antiperovskite PbSr3O [Pm-3m], +1% biaxial strain in the (110) plane; r2SCAN meta-GGA; volume per atom: 28.0 Å³ per atom [experiment: unstrained PbSr3O (Pm-3m): volume = 27.32 Å³/atom (diffraction)]